DFT results

Calculations on monoclinic Cs2Na3LiAs2 [Pm, No. 6] with HSE06 yield an average bond length from As to its 6 closest atoms of 2.934 angstrom.
When GaN (P63mc) is measured, the band gap is 3.36 eV (bulk). Calculations on GaN [P42/mnm] with HSE06 yield a theoretical lowest direct bandgap of 3.195 eV.
Calculations on rhombohedral YTlSe3 [R3m, No. 160] with MACE-MPA-0+D3(BJ) (machine-learned potential) yield a formation energy per atom of -1.02 eV/atom.
Calculations on LaPt2Sn2 [I4/mmm] with MS-PBEl yield a V/N of 22.5 Å^3/atom.
With r2SCAN, we obtain for silver (Ag) (uniaxial [110] strain of +2%, laterally clamped) a mean nearest-neighbour distance of 2.902 angstrom, a shortest Ag–X distance (X in the first shell) of 2.902 angstrom and a maximum first-shell bond length around silver of 2.960 angstrom.
Calculations on Pt3Ni2Au [P4/mmm] (at 5 GPa) with PBEsol+DMFT yield a theoretical band gap Eg of 0.00 eV.
With WC, we obtain for GaAl4N5 [Imm2] a theoretical lowest direct bandgap of 3.105 eV.
In the lab, TiF2 (Fm-3m) shows a volume of 11.42 Å³/atom (diffraction). With r2SCAN+rVV10, we obtain for TiF2 [R3m] a V/N of 11.3 Å^3/atom.
With rev-vdW-DF2, we obtain for triclinic PN2Cl5 [P1, No. 1] (remark: without LO-TO splitting) a highest-frequency Γ mode without LO–TO splitting of 2329 cm^-1.
Calculations on hexagonal CdCu6In [P-6m2, No. 187] with r2SCAN-L yield a formation energy per atom of 0.03 eV/atom.
With r2SCAN, we obtain for Ba2Mg3Ga [R-3m] a ρ × λ parallel to the c axis of 16.11 10⁻¹⁶ Ω m².
Calculations on cubic ScNi3Al4 [Im-3m, No. 229] with PBEsol yield a V/N of 13.6 Å^3/atom.